Relaxed structures from a DFT study of Nb on As's site in As2Se3 (C2/m)

They can include metastable forms and reference structures, such as a clean host or a free molecule. Learned potentials proposed many of the starting structures, and made any amorphous part.

A periodic cell (As39NbSe60, charge -4), relaxed in r2SCAN+rVV10:
100
Lattice="-13.6814 0 -0.0324 -6.0329 9.333 -9.487 -6.0329 -9.333 -9.487" pbc="T T T"
Se -13.801 0.031 -18.668
As -16.079 -0.149 -17.334
Se -11.733 -1.872 -16.231
Se -18.647 -0.001 -16.185
Se -11.787 1.854 -16.171
Se -15.245 -1.821 -15.81
Se -22.215 -0.022 -15.77
Se -15.431 1.93 -15.641
As -10.761 -3.766 -14.827
As -10.747 -0.014 -14.804
As -17.661 1.962 -14.791
As -10.84 3.758 -14.809
As -18.128 -1.876 -14.662
As -20.527 -1.924 -13.792
As -14.22 0.013 -13.716
As -21.014 1.896 -13.721
As -14.239 3.844 -13.73
As -14.09 -3.852 -13.644
Se -9.484 -5.606 -12.744
Se -9.517 1.793 -12.658
Se -9.531 5.683 -12.683
Se -16.279 -3.731 -12.594
Se -16.404 -0.002 -12.624
Se -16.409 3.785 -12.616
Se -9.62 -1.854 -12.485
Se -13.211 1.959 -12.401
Se -19.843 -3.806 -12.302
Se -19.993 3.756 -12.341
Se -13.088 -5.538 -12.208
Se -13.156 -1.761 -12.247
Se -20.149 -0.046 -12.202
Se -13.148 5.557 -12.208
As -15.415 -1.849 -10.851
As -15.539 1.881 -10.885
As -15.403 -5.587 -10.833
As -8.744 -3.722 -10.801
Nb -8.939 -0.131 -10.845
As -8.845 3.854 -10.761
As -15.45 5.613 -10.787
As -8.771 -7.473 -10.682
As -8.691 7.525 -10.719
Se -11.455 0.583 -10.233
Se -11.029 -3.825 -9.87
Se -17.9 1.883 -9.867
Se -17.829 -5.61 -9.798
Se -17.875 -1.903 -9.833
Se -17.872 5.617 -9.776
Se -11.065 -7.429 -9.731
Se -11.045 3.918 -9.72
Se -11.007 7.515 -9.606
Se -7.8 1.821 -9.444
Se -7.638 -1.914 -9.315
Se -7.813 5.58 -9.189
Se -14.6 -7.447 -9.113
Se -7.872 -5.614 -9.148
Se -14.626 -3.651 -9.123
Se -14.708 0.039 -9.147
Se -14.657 3.691 -9.148
Se -14.603 7.447 -9.132
As -10.022 -1.243 -8.852
As -9.993 1.245 -8.431
As -10.262 -5.525 -8.266
As -16.979 -3.675 -8.267
As -16.946 -7.446 -8.197
As -17.026 0.004 -8.243
As -16.988 3.719 -8.234
As -10.152 5.639 -8.088
As -17 7.431 -8.141
Se -12.653 -5.533 -6.72
Se -5.819 -3.751 -6.735
Se -5.867 0.01 -6.734
Se -5.796 3.729 -6.69
Se -12.631 5.552 -6.704
Se -12.657 -1.723 -6.628
Se -12.564 1.853 -6.602
Se -16.3 -1.819 -6.327
Se -16.265 1.836 -6.322
Se -16.205 5.57 -6.348
Se -16.224 -5.59 -6.204
Se -9.453 -3.622 -6.175
Se -9.318 3.736 -6.129
Se -9.302 -0.003 -5.823
As -4.854 -1.85 -5.381
As -11.659 -3.623 -5.339
As -4.795 1.865 -5.337
As -11.544 3.715 -5.273
As -11.695 0.028 -5.19
As -14.959 -3.69 -4.154
As -8.175 -1.871 -4.151
As -8.204 1.703 -4.225
As -14.893 3.694 -4.159
As -14.961 0.023 -4.071
Se -3.511 0.004 -3.096
Se -10.326 -1.871 -3.003
Se -10.302 1.902 -3.029
Se -7.087 -0.042 -2.764
Se -13.944 -1.835 -2.715
Se -13.92 1.869 -2.731
As -9.421 -0.025 -1.246
Se -11.798 0.02 -0.279

A periodic cell (As19NbSe30, charge -4), relaxed in r2SCAN+rVV10 with forces of up to 0.14 eV/Å left:
50
Lattice="-0.8078 0 9.4708 6.8407 -9.333 0.0162 6.8407 9.333 0.0162" pbc="T T T"
Se 5.121 1.74 0.131
Se 5.1 -5.714 0.203
Se 11.846 -0.051 0.29
Se 5.067 5.564 0.316
Se 5.087 -1.607 0.701
As 9.657 3.774 1.071
As 2.601 1.834 1.231
As 9.659 -3.638 1.433
As 9.537 -0.166 1.483
As 2.712 -1.942 1.701
Se 7.211 -7.281 2.544
Se 6.999 -3.778 2.639
Se 7.016 0.084 2.744
Se 7.166 3.707 2.911
Se 10.327 -1.896 3.048
Se 7.158 7.385 3.083
Se 3.624 -3.765 3.284
Se 10.37 1.719 3.306
Se 3.523 3.793 3.279
Se 3.502 -0.001 3.389
As 8.055 -5.61 4.038
As 7.28 -1.892 4.155
As 8.229 1.922 4.307
As 8.139 5.447 4.347
As 1.329 -0.173 4.462
As 4.886 -1.983 4.987
As 4.845 -5.686 5.256
As 4.889 1.88 5.321
As 11.534 -0.046 5.4
As 4.773 5.587 5.411
Se 9.45 3.701 6.174
Se 9.398 -3.782 6.326
Se 2.093 -1.652 6.259
Se 2.688 1.786 6.343
Se 5.925 -3.83 6.411
Se 9.334 -0.09 6.356
Se 5.789 -7.554 6.663
Se 5.616 -0.083 6.692
Se 5.877 3.75 6.672
Se 5.68 7.458 6.866
Nb 3.372 -0.276 8.045
As 10.158 -1.927 8.139
As 3.624 -2.774 8.222
As 3.413 3.644 8.214
As 10.226 1.823 8.261
Se 7.92 -5.77 9.076
Se 7.885 1.999 9.086
Se 7.823 -1.921 9.249
Se 1.087 -0.094 9.345
Se 7.976 5.729 9.373

A periodic cell (As39NbSe60, charge -4), relaxed in r2SCAN+rVV10:
100
Lattice="-13.6814 0 -0.0324 -6.0329 9.333 -9.487 -6.0329 -9.333 -9.487" pbc="T T T"
Se -13.891 0.01 -18.753
As -16.147 -0.105 -17.572
Se -11.905 2.083 -16.443
Se -18.723 0.04 -16.272
Se -11.82 -1.906 -16.102
Se -15.316 -1.861 -16.031
Se -22.349 0.029 -15.873
Se -15.423 1.791 -15.677
As -11.018 3.732 -14.926
As -10.785 -3.813 -14.786
As -18.127 -1.843 -14.769
As -17.678 1.852 -14.836
As -10.792 -0.141 -14.658
As -20.453 -1.948 -13.886
As -21.016 1.899 -13.793
As -14.215 0.048 -13.603
As -14.134 3.754 -13.579
As -14.043 -3.709 -13.533
Se -9.947 -1.642 -12.914
Se -9.482 -5.518 -12.82
Se -16.302 -3.698 -12.695
Se -9.492 1.755 -12.682
Se -9.586 5.585 -12.671
Se -16.4 -0.012 -12.587
Se -16.372 3.721 -12.641
Se -19.739 -3.804 -12.445
Se -20.022 3.71 -12.353
Se -20.133 -0.046 -12.291
Se -13.142 1.833 -12.255
Se -13.062 -5.556 -12.207
Se -13.188 5.602 -12.219
Se -13.232 -1.84 -12.042
Nb -8.801 -0.329 -11.027
As -15.586 -5.578 -10.751
As -8.524 -2.8 -10.848
As -15.576 -1.855 -10.813
As -8.744 3.664 -10.839
As -15.589 5.622 -10.817
As -8.765 7.442 -10.828
As -8.733 -7.373 -10.737
As -15.611 1.836 -10.738
Se -11.081 -7.316 -9.89
Se -17.927 -5.551 -9.895
Se -18.031 -1.856 -9.779
Se -17.948 1.857 -9.83
Se -11.081 3.571 -9.847
Se -17.95 5.582 -9.81
Se -11.074 7.477 -9.769
Se -11.067 -0.105 -9.703
Se -11.134 -3.608 -9.588
Se -7.884 1.735 -9.402
Se -7.827 5.562 -9.271
Se -14.708 -7.435 -9.167
Se -7.904 -5.634 -9.237
Se -14.718 3.745 -9.16
Se -14.748 7.508 -9.155
Se -14.767 -3.697 -9.086
Se -14.765 -0.008 -9.131
Se -7.908 -1.651 -8.867
As -10.183 -5.531 -8.366
As -10.208 1.823 -8.338
As -17.137 -3.673 -8.227
As -17.166 -0.015 -8.171
As -17.056 3.762 -8.169
As -17.128 7.48 -8.153
As -17.251 -7.447 -8.109
As -10.079 5.702 -8.071
As -10.308 -1.955 -7.947
Se -12.636 5.602 -6.789
Se -5.909 -3.655 -6.715
Se -12.569 1.899 -6.714
Se -5.765 3.691 -6.654
Se -12.673 -5.616 -6.635
Se -5.826 0.051 -6.622
Se -12.711 -1.85 -6.527
Se -16.333 -1.873 -6.351
Se -16.249 5.607 -6.417
Se -16.355 -5.592 -6.263
Se -16.206 1.856 -6.339
Se -9.32 3.801 -6.32
Se -9.423 -3.74 -6.189
Se -9.403 0.031 -6.07
As -11.537 3.793 -5.372
As -4.89 -1.826 -5.33
As -11.674 -3.778 -5.233
As -11.658 0.057 -5.217
As -4.643 1.956 -5.149
As -15.028 -3.723 -4.177
As -8.254 -1.799 -4.221
As -14.977 0.012 -4.165
As -14.902 3.719 -4.245
As -8.097 1.898 -4.104
Se -3.525 -0.011 -3.231
Se -10.408 -1.861 -3.142
Se -10.324 1.953 -3.15
Se -13.993 -1.868 -2.784
Se -7.143 0.026 -2.77
Se -13.925 1.886 -2.835
As -9.54 0.091 -1.208
Se -11.946 0.052 -0.308

A periodic cell (As39NbSe60, charge -3, atomic moments summing to 0.7 μB), relaxed in r2SCAN+rVV10 with forces of up to 0.13 eV/Å left:
100
Lattice="-13.6814 0 -0.0324 -6.0329 9.333 -9.487 -6.0329 -9.333 -9.487" pbc="T T T"
Se -13.879 0.002 -18.67
As -16.225 0.007 -17.673
Se -18.656 0.01 -16.274
Se -11.851 1.903 -16.29
Se -11.824 -1.904 -16.249
Se -22.32 0.012 -15.934
Se -15.453 -1.862 -15.832
Se -15.437 1.859 -15.824
As -10.742 -3.735 -14.871
As -17.674 -1.87 -14.883
As -10.829 0.001 -14.931
As -17.663 1.891 -14.889
As -10.822 3.759 -14.938
As -14.15 -3.766 -13.688
As -14.086 -0.002 -13.683
As -14.127 3.754 -13.68
As -20.818 1.23 -13.424
As -20.813 -1.296 -13.251
Se -9.449 -5.633 -12.753
Se -16.36 -3.751 -12.703
Se -16.292 0.01 -12.732
Se -16.336 3.752 -12.695
Se -9.435 5.619 -12.729
Se -9.775 -1.889 -12.64
Se -9.617 1.882 -12.624
Se -13.086 -5.595 -12.333
Se -13.146 -1.885 -12.271
Se -13.094 1.881 -12.303
Se -13.078 5.598 -12.317
Se -19.916 3.901 -12.179
Se -19.952 -3.923 -12.134
Se -19.322 0.147 -11.834
Nb -8.347 -0.035 -11.373
As -8.642 -3.713 -11.055
As -8.547 3.72 -11
As -15.503 -1.883 -10.892
As -8.703 -7.467 -10.787
As -15.548 -5.619 -10.837
As -15.485 1.894 -10.845
As -15.523 5.609 -10.833
As -8.706 7.455 -10.811
Se -10.814 -0.01 -10.012
Se -11.044 -7.459 -9.856
Se -17.868 -5.588 -9.882
Se -11.019 3.694 -9.861
Se -11.036 7.443 -9.852
Se -11.067 -3.714 -9.831
Se -17.875 -1.885 -9.822
Se -17.814 1.941 -9.788
Se -17.845 5.575 -9.848
Se -7.767 -1.832 -9.446
Se -7.748 1.805 -9.449
Se -14.627 -0.01 -9.26
Se -14.683 -7.463 -9.193
Se -7.862 -5.586 -9.226
Se -14.642 -3.724 -9.237
Se -14.594 3.742 -9.225
Se -7.832 5.6 -9.201
Se -14.675 7.475 -9.195
As -10.08 -1.832 -8.429
As -10.07 1.824 -8.448
As -10.166 -5.515 -8.254
As -16.97 -0.004 -8.27
As -10.147 5.525 -8.252
As -17.019 -7.449 -8.214
As -16.972 -3.727 -8.234
As -16.92 3.761 -8.175
As -17.013 7.451 -8.221
Se -12.585 -1.84 -6.87
Se -12.578 1.843 -6.872
Se -12.647 -5.583 -6.774
Se -5.774 -3.719 -6.832
Se -5.763 0.002 -6.829
Se -5.716 3.731 -6.815
Se -12.634 5.589 -6.779
Se -16.236 -5.646 -6.381
Se -9.37 -3.745 -6.368
Se -16.216 -1.88 -6.398
Se -16.193 1.864 -6.369
Se -9.354 3.739 -6.356
Se -16.18 5.676 -6.354
Se -9.313 -0.007 -6.324
As -11.619 -3.688 -5.487
As -4.764 -1.853 -5.452
As -11.558 0.004 -5.498
As -11.608 3.695 -5.488
As -4.75 1.862 -5.446
As -8.067 -1.847 -4.191
As -8.071 1.841 -4.199
As -14.788 -3.722 -4.113
As -14.857 -0.006 -4.147
As -14.795 3.719 -4.118
Se -10.278 -1.866 -3.208
Se -3.434 -0.009 -3.227
Se -10.281 1.865 -3.216
Se -13.866 -1.812 -2.768
Se -7.036 -0.001 -2.831
Se -13.873 1.807 -2.776
As -9.536 -0.003 -1.353
Se -11.845 -0.01 -0.409

A periodic cell (As19NbSe30, charge -3, atomic moments summing to 0.7 μB), relaxed in r2SCAN+rVV10 with forces of up to 0.11 eV/Å left:
50
Lattice="-0.8078 0 9.4708 6.8407 -9.333 0.0162 6.8407 9.333 0.0162" pbc="T T T"
Se 5.125 -1.746 0.13
Se 5.119 1.912 0.222
Se 4.926 -5.615 0.256
Se 11.841 0.092 0.28
Se 5.076 5.627 0.292
As 2.811 1.915 1.219
As 9.456 3.766 1.179
As 2.901 -1.712 1.339
As 9.662 -3.657 1.484
As 9.606 -0.167 1.521
Se 7.043 -3.809 2.577
Se 7.024 -0.096 2.742
Se 7.284 7.524 2.73
Se 7.186 -7.497 2.796
Se 7.03 3.775 2.803
Se 10.51 -1.84 3.035
Se 3.572 -3.76 3.12
Se 3.648 0.033 3.215
Se 10.204 1.846 3.235
Se 3.537 3.809 3.24
As 8.114 -5.599 4.06
As 1.427 0.014 4.126
As 7.976 1.883 4.097
As 8.224 5.665 4.093
As 7.569 -2.005 4.156
As 5.274 -2.132 5.164
As 4.739 -5.724 5.293
As 11.559 0 5.387
As 4.86 5.612 5.453
As 4.738 1.618 5.969
Se 9.349 3.781 6.226
Se 9.319 -0.036 6.312
Se 2.326 1.923 6.291
Se 9.422 -3.679 6.363
Se 2.557 -1.726 6.427
Se 5.893 -4.005 6.619
Se 5.715 -7.517 6.7
Se 5.793 7.575 6.714
Se 6.018 -0.568 6.812
Se 5.831 3.964 6.882
Nb 3.616 0.167 7.795
As 3.302 -3.592 8.065
As 10.143 -1.784 8.178
As 10.05 1.865 8.182
As 3.387 3.915 8.198
Se 7.781 1.956 9.115
Se 7.895 -5.6 9.233
Se 7.882 -1.887 9.225
Se 1.274 0.08 9.159
Se 7.902 5.723 9.164

A periodic cell (As39NbSe60, charge -3, atomic moments summing to 0.7 μB), relaxed in r2SCAN+rVV10:
100
Lattice="-13.6814 0 -0.0324 -6.0329 9.333 -9.487 -6.0329 -9.333 -9.487" pbc="T T T"
Se -13.865 0.04 -18.711
As -16.127 -0.115 -17.483
Se -11.776 -1.914 -16.29
Se -18.681 -0.061 -16.191
Se -11.865 1.866 -16.243
Se -15.191 -1.853 -15.993
Se -22.301 -0.011 -15.816
Se -15.472 1.848 -15.739
As -10.767 -3.739 -14.87
As -10.831 0.034 -14.863
As -10.89 3.767 -14.93
As -17.699 1.85 -14.804
As -17.993 -1.933 -14.71
As -20.293 -2.014 -13.744
As -14.197 3.74 -13.653
As -14.108 -3.756 -13.59
As -14.137 -0.014 -13.591
As -21.268 1.6 -13.178
Se -9.496 -5.567 -12.756
Se -16.36 -0.058 -12.66
Se -9.926 1.925 -12.66
Se -16.409 3.736 -12.675
Se -9.528 5.642 -12.683
Se -16.325 -3.75 -12.628
Se -9.505 -1.772 -12.605
Se -13.077 -5.599 -12.252
Se -19.847 -3.96 -12.284
Se -13.133 5.585 -12.297
Se -13.11 -1.866 -12.209
Se -13.212 1.865 -12.218
Se -20.051 3.769 -12.166
Se -19.679 -0.454 -12.063
Nb -8.543 0.158 -11.243
As -8.796 -3.569 -10.991
As -15.625 1.84 -10.854
As -15.564 -5.62 -10.785
As -15.53 -1.908 -10.792
As -8.755 3.84 -10.785
As -15.568 5.625 -10.798
As -8.755 7.499 -10.805
As -8.753 -7.441 -10.735
Se -10.933 0.045 -9.87
Se -17.967 1.836 -9.851
Se -11.065 -7.389 -9.839
Se -17.881 -5.627 -9.826
Se -11.052 -3.684 -9.837
Se -17.879 -1.943 -9.805
Se -11.122 3.723 -9.751
Se -17.906 5.61 -9.835
Se -11.037 7.459 -9.749
Se -7.858 -1.728 -9.373
Se -7.853 1.897 -9.329
Se -7.813 5.59 -9.255
Se -7.884 -5.607 -9.181
Se -14.651 -3.755 -9.152
Se -14.715 0.014 -9.187
Se -14.723 3.703 -9.202
Se -14.661 7.449 -9.199
Se -14.687 -7.486 -9.135
As -10.201 -5.576 -8.287
As -10.103 -1.757 -8.289
As -10.199 1.902 -8.336
As -17.017 -7.474 -8.175
As -16.994 -3.737 -8.159
As -17.06 -0.012 -8.246
As -17.047 3.73 -8.23
As -17.051 7.472 -8.143
As -10.087 5.712 -8.034
Se -5.827 -3.698 -6.865
Se -12.634 -1.865 -6.795
Se -5.853 0.006 -6.777
Se -12.604 1.864 -6.782
Se -12.599 5.566 -6.783
Se -12.669 -5.625 -6.697
Se -5.818 3.743 -6.713
Se -16.285 -1.873 -6.362
Se -16.283 1.844 -6.38
Se -16.222 5.576 -6.419
Se -16.288 -5.635 -6.333
Se -9.39 -3.735 -6.277
Se -9.377 -0.007 -6.292
Se -9.343 3.762 -6.266
As -11.632 -3.723 -5.41
As -4.855 -1.857 -5.434
As -11.622 -0.016 -5.429
As -4.813 1.865 -5.389
As -11.579 3.705 -5.395
As -8.12 -1.875 -4.175
As -14.887 3.641 -4.181
As -14.911 -3.791 -4.107
As -14.93 -0.034 -4.144
As -8.07 1.853 -4.127
Se -10.32 -1.856 -3.155
Se -3.496 -0.006 -3.198
Se -10.292 1.867 -3.181
Se -13.918 -1.863 -2.792
Se -7.07 -0.018 -2.78
Se -13.906 1.812 -2.805
As -9.526 -0.035 -1.294
Se -11.862 -0.014 -0.346

A periodic cell (As19NbSe30, charge -3, atomic moments summing to 0.7 μB), relaxed in r2SCAN+rVV10 with forces of up to 0.12 eV/Å left:
50
Lattice="-0.8078 0 9.4708 6.8407 -9.333 0.0162 6.8407 9.333 0.0162" pbc="T T T"
Se 5.449 1.998 0.022
Se 4.951 -1.769 0.236
Se 5.035 5.632 0.246
Se 5.088 -5.622 0.38
Se 11.796 -0.058 0.423
As 3.096 1.51 0.65
As 2.456 -1.953 1.13
As 9.51 -3.774 1.172
As 9.59 0.159 1.55
As 9.618 3.625 1.484
Se 6.941 3.751 2.628
Se 7.066 -3.808 2.728
Se 6.833 -0.073 2.726
Se 7.24 -7.524 2.924
Se 7.107 7.406 2.873
Se 10.231 1.823 3.181
Se 3.438 -3.805 3.307
Se 10.194 -1.835 3.273
Se 3.593 3.709 3.324
Se 3.589 -0.019 3.457
As 7.935 -1.93 4.074
As 8.023 5.548 4.127
As 8.171 -5.661 4.209
As 7.163 1.874 4.177
As 1.345 0.141 4.371
As 4.764 1.989 5.047
As 4.564 -1.665 5.199
As 4.66 5.659 5.178
As 11.55 0.006 5.444
As 4.898 -5.617 5.509
Se 9.347 -3.709 6.283
Se 2.488 -1.862 6.415
Se 9.298 0.046 6.417
Se 9.471 3.662 6.386
Se 2.253 1.82 6.473
Se 5.789 3.864 6.516
Se 5.449 0.065 6.73
Se 5.688 7.49 6.701
Se 5.763 -7.575 6.815
Se 5.788 -3.843 6.86
Nb 3.154 0.159 8.143
As 3.561 3.838 8.075
As 3.497 -3.806 8.213
As 10.076 -1.78 8.163
As 10.18 1.879 8.216
Se 0.637 -0.38 9.042
Se 8.036 -5.709 9.135
Se 7.792 -2.017 9.168
Se 7.896 1.908 9.223
Se 7.859 5.504 9.212

A periodic cell (As19NbSe30, charge -1, atomic moments summing to 0.7 μB), relaxed in r2SCAN+rVV10 with forces of up to 0.25 eV/Å left:
50
Lattice="-0.8078 0 9.4708 6.8407 -9.333 0.0162 6.8407 9.333 0.0162" pbc="T T T"
Se 5.065 -1.817 0.18
Se 5.021 1.789 0.171
Se 4.982 5.608 0.33
Se 5.02 -5.582 0.36
Se 11.8 -0.018 0.359
As 2.715 -1.823 1.117
As 2.707 1.874 1.102
As 9.491 -3.854 1.261
As 9.48 -0.05 1.347
As 9.558 3.815 1.456
Se 6.961 -7.429 2.64
Se 7.028 7.471 2.616
Se 6.964 -3.76 2.716
Se 7.014 -0.015 2.739
Se 7.032 3.752 2.67
Se 3.347 0.03 3.082
Se 3.387 3.742 3.066
Se 3.422 -3.683 3.206
Se 10.194 -1.893 3.204
Se 10.221 1.872 3.257
As 1.128 0.03 3.913
As 7.99 -5.633 3.989
As 7.995 5.659 4.002
As 7.978 -1.906 4.085
As 7.982 1.891 4.076
As 11.697 0.027 5.447
As 4.729 0.985 5.379
As 4.85 -5.589 5.471
As 5 5.625 5.472
As 4.812 -1.613 5.846
Se 9.526 -3.741 6.269
Se 2.471 -1.908 6.281
Se 9.434 0.017 6.3
Se 2.666 1.834 6.307
Se 9.42 3.737 6.345
Se 5.793 -7.479 6.804
Se 5.812 7.565 6.816
Se 5.803 -3.888 6.922
Se 5.891 3.93 6.881
Se 6.188 0.476 7.319
Nb 3.642 -0.099 7.695
As 10.107 -1.835 8.146
As 3.576 3.821 8.089
As 3.394 -3.869 8.187
As 10.119 1.839 8.251
Se 1.225 -0.025 8.948
Se 7.876 -5.612 9.05
Se 7.801 -1.815 9.123
Se 7.841 5.597 9.191
Se 7.849 1.94 9.297

A periodic cell (As39NbSe60, charge -1, atomic moments summing to 0.7 μB), relaxed in r2SCAN+rVV10:
100
Lattice="-13.6814 0 -0.0324 -6.0329 9.333 -9.487 -6.0329 -9.333 -9.487" pbc="T T T"
Se -13.928 0.01 -18.64
As -16.251 -0.016 -17.672
Se -11.901 -1.874 -16.327
Se -11.909 1.921 -16.313
Se -18.721 0.007 -16.226
Se -22.395 0.021 -15.921
Se -15.48 -1.854 -15.817
Se -15.477 1.86 -15.818
As -10.869 -3.725 -14.957
As -10.928 0.015 -14.984
As -17.702 -1.877 -14.881
As -17.698 1.881 -14.868
As -10.868 3.761 -14.939
As -14.121 -3.724 -13.629
As -14.08 0.006 -13.605
As -21.022 1.041 -13.574
As -14.105 3.745 -13.625
As -20.987 -1.541 -13.204
Se -9.486 -5.595 -12.654
Se -16.344 -3.718 -12.674
Se -16.306 0.027 -12.672
Se -16.324 3.75 -12.663
Se -9.407 5.599 -12.678
Se -9.633 -1.893 -12.617
Se -9.413 1.857 -12.589
Se -13.102 -5.581 -12.273
Se -13.094 5.615 -12.27
Se -13.104 -1.863 -12.238
Se -13.073 1.879 -12.246
Se -19.869 3.916 -12.167
Se -19.949 -3.861 -12.088
Se -19.547 0.311 -11.68
Nb -8.423 -0.082 -11.226
As -8.436 3.802 -10.866
As -8.767 -7.487 -10.802
As -15.562 -5.591 -10.841
As -8.653 -3.833 -10.796
As -15.562 -1.853 -10.824
As -15.514 1.904 -10.79
As -15.521 5.621 -10.843
As -8.731 7.471 -10.83
Se -17.896 -5.574 -9.876
Se -10.858 -0.013 -9.939
Se -11.004 3.723 -9.865
Se -11.059 7.452 -9.863
Se -11.081 -7.463 -9.833
Se -11.07 -3.723 -9.794
Se -17.888 -1.841 -9.834
Se -17.833 1.971 -9.767
Se -17.867 5.595 -9.843
Se -7.808 -1.836 -9.311
Se -7.802 1.803 -9.324
Se -14.709 -7.459 -9.19
Se -7.873 -5.601 -9.169
Se -14.685 -3.728 -9.193
Se -14.662 0.007 -9.185
Se -14.611 3.777 -9.192
Se -7.825 5.623 -9.163
Se -14.697 7.499 -9.201
As -10.122 1.88 -8.366
As -10.135 -1.82 -8.298
As -17.054 7.457 -8.282
As -17.047 -7.434 -8.244
As -10.225 -5.569 -8.169
As -16.998 -3.746 -8.211
As -16.989 0.014 -8.203
As -16.924 3.796 -8.164
As -10.19 5.542 -8.243
Se -12.659 -5.589 -6.77
Se -5.824 -3.72 -6.782
Se -12.608 -1.834 -6.835
Se -5.802 0.008 -6.78
Se -12.633 1.866 -6.83
Se -5.781 3.735 -6.841
Se -12.659 5.606 -6.791
Se -16.28 -5.614 -6.391
Se -16.257 -1.866 -6.372
Se -9.394 3.748 -6.365
Se -9.406 -3.754 -6.325
Se -9.357 0.011 -6.316
Se -16.24 1.888 -6.332
Se -16.265 5.691 -6.331
As -11.604 0.028 -5.466
As -11.64 3.717 -5.469
As -11.648 -3.686 -5.437
As -4.795 -1.852 -5.409
As -4.803 1.887 -5.423
As -8.083 -1.84 -4.173
As -8.08 1.875 -4.166
As -14.759 -3.715 -4.079
As -14.867 0.026 -4.126
As -14.856 3.77 -4.076
Se -10.296 -1.861 -3.202
Se -3.457 0.009 -3.179
Se -10.301 1.892 -3.21
Se -7.065 0.019 -2.799
Se -13.905 1.858 -2.76
Se -13.878 -1.768 -2.744
As -9.537 0.016 -1.357
Se -11.872 0.003 -0.419

A periodic cell (As19NbSe30, charge +1, atomic moments summing to 0.7 μB), relaxed in r2SCAN+rVV10:
50
Lattice="-0.8078 0 9.4708 6.8407 -9.333 0.0162 6.8407 9.333 0.0162" pbc="T T T"
Se 5.11 -1.834 0.199
Se 5.055 1.847 0.238
Se 5.038 -5.624 0.286
Se 5.006 5.598 0.328
Se 11.851 -0.031 0.367
As 9.509 -3.715 1.325
As 2.817 -1.851 1.292
As 9.526 -0.033 1.315
As 2.758 1.896 1.305
As 9.535 3.677 1.264
Se 7.007 -3.768 2.624
Se 6.985 0.003 2.61
Se 7.046 3.768 2.64
Se 7.1 -7.501 2.713
Se 7.169 7.436 2.694
Se 10.18 -1.878 3.206
Se 3.496 0.01 3.174
Se 10.207 1.839 3.209
Se 3.424 3.753 3.186
Se 3.496 -3.747 3.265
As 7.901 -1.874 3.983
As 1.254 -0.016 4.05
As 7.934 1.87 3.983
As 8.025 -5.61 4.067
As 8.067 5.592 4.1
As 4.807 -2.02 5.193
As 4.824 -5.682 5.356
As 11.706 -0.031 5.44
As 4.856 1.894 5.399
As 4.859 5.602 5.412
Se 9.458 -3.723 6.307
Se 2.631 -1.836 6.292
Se 9.463 -0.021 6.32
Se 2.594 1.823 6.317
Se 9.448 3.686 6.33
Se 5.823 -3.778 6.612
Se 5.711 -0.043 6.688
Se 5.831 -7.512 6.776
Se 5.832 3.727 6.765
Se 5.838 7.454 6.786
As 3.367 -3.851 8.128
Nb 3.409 -0.015 8.054
As 10.181 -1.845 8.173
As 10.221 1.797 8.182
As 3.349 3.835 8.201
Se 7.857 -1.871 9.14
Se 7.875 -5.616 9.177
Se 1.122 -0.026 9.205
Se 7.881 1.87 9.166
Se 7.918 5.594 9.159

A periodic cell (As39NbSe60, charge +1, atomic moments summing to 0.7 μB), relaxed in r2SCAN+rVV10:
100
Lattice="-13.6814 0 -0.0324 -6.0329 9.333 -9.487 -6.0329 -9.333 -9.487" pbc="T T T"
Se -13.93 0.004 -18.671
As -16.276 0.009 -17.706
Se -11.876 -1.858 -16.272
Se -18.739 0.013 -16.305
Se -11.877 1.865 -16.273
Se -15.487 -1.854 -15.857
Se -22.313 0.006 -15.856
Se -15.489 1.871 -15.865
As -10.889 -3.734 -14.904
As -17.727 -1.852 -14.941
As -10.869 0.006 -14.914
As -17.728 1.879 -14.936
As -10.889 3.75 -14.913
As -20.943 -1.945 -13.747
As -20.935 1.917 -13.686
As -14.12 -3.729 -13.624
As -14.121 0.005 -13.607
As -14.122 3.735 -13.618
Se -9.516 -5.598 -12.656
Se -16.357 -3.719 -12.705
Se -16.364 0.01 -12.699
Se -16.359 3.739 -12.707
Se -9.508 5.609 -12.669
Se -9.438 -1.817 -12.648
Se -9.459 1.834 -12.637
Se -19.95 -3.766 -12.342
Se -20.025 -0.002 -12.28
Se -19.937 3.754 -12.308
Se -13.118 5.598 -12.252
Se -13.127 -5.586 -12.249
Se -13.13 -1.855 -12.236
Se -13.126 1.865 -12.23
As -15.586 -1.863 -10.853
Nb -8.683 0 -10.893
As -15.585 1.863 -10.855
As -8.745 -7.49 -10.821
As -15.587 -5.595 -10.848
As -8.75 -3.81 -10.835
As -8.755 3.808 -10.808
As -15.584 5.598 -10.848
As -8.753 7.483 -10.824
Se -11.088 -7.464 -9.859
Se -17.928 -5.601 -9.862
Se -11.076 -3.724 -9.867
Se -17.937 -1.874 -9.868
Se -17.939 1.885 -9.863
Se -11.079 3.737 -9.853
Se -17.92 5.603 -9.856
Se -11.091 7.466 -9.857
Se -11.028 0.011 -9.819
Se -7.867 -1.826 -9.281
Se -7.893 1.862 -9.263
Se -14.719 -7.456 -9.225
Se -7.881 -5.606 -9.209
Se -14.717 -3.72 -9.229
Se -14.725 0.009 -9.219
Se -14.72 3.735 -9.228
Se -7.885 5.618 -9.204
Se -14.719 7.475 -9.223
As -17.054 -3.717 -8.253
As -17.057 0.001 -8.252
As -17.057 3.719 -8.259
As -17.052 -7.455 -8.245
As -10.225 -5.606 -8.216
As -10.202 -1.857 -8.22
As -10.211 1.89 -8.197
As -10.231 5.63 -8.2
As -17.048 7.481 -8.24
Se -12.677 -5.593 -6.818
Se -5.848 -3.738 -6.809
Se -12.624 -1.868 -6.827
Se -5.859 0.003 -6.806
Se -12.65 1.876 -6.806
Se -5.842 3.752 -6.798
Se -12.681 5.606 -6.818
Se -16.29 -5.598 -6.351
Se -16.306 -1.862 -6.385
Se -9.42 0.009 -6.367
Se -16.303 1.862 -6.378
Se -9.435 3.753 -6.351
Se -9.446 -3.738 -6.349
Se -16.283 5.611 -6.322
As -11.666 -3.731 -5.42
As -4.86 -1.855 -5.435
As -11.653 0.01 -5.435
As -4.858 1.864 -5.435
As -11.661 3.751 -5.424
As -14.925 -3.714 -4.163
As -14.922 -0.008 -4.157
As -14.944 3.695 -4.184
As -8.092 -1.868 -4.135
As -8.089 1.873 -4.139
Se -10.328 -1.858 -3.222
Se -3.483 0.007 -3.191
Se -10.327 1.875 -3.225
Se -13.923 -1.858 -2.781
Se -7.094 0.007 -2.764
Se -13.932 1.853 -2.79
As -9.545 0.001 -1.364
Se -11.884 -0.004 -0.364
